Calculated properties

GaAg₂Au₂ (space group P4/mbm) / SevenNet-l3i5 (machine-learned potential) / average volume per atom: 19.3 Å3/atom
Hf3SiC (space group Cmcm), -1.6% biaxial strain in the (001) plane / r2SCAN meta-GGA / average volume per atom: 16.0 Å3/atom
Sn₂CuO₃ (space group P4mm) / rev-vdW-DF2 / average volume per atom: 16.3 Å3/atom
Ni₄Pt₃Mn (space group P4/mmm), -0.5% biaxial strain parallel to (001) / DFT (PBEsol) (remark: not the ground state) / average volume per atom: 12.5 Å3/atom
InCrO₄ (space group P3̄m1) / r2SCAN meta-GGA / average volume per atom: 16.1 Å3/atom
MoTiZr₂S₈ (space group P3̄m1) / rev-vdW-DF2 / average volume per atom: 20.1 Å3/atom
C₄N₅S₃ (space group P1̄) / r²SCAN+D3(BJ) / average volume per atom: 13.5 Å3/atom; vs experimental value: volume 13.91 Å³/atom (293 K, diffraction)
TiBi₂SrO₆ (space group R3) / LDA+U / average volume per atom: 14.4 Å3/atom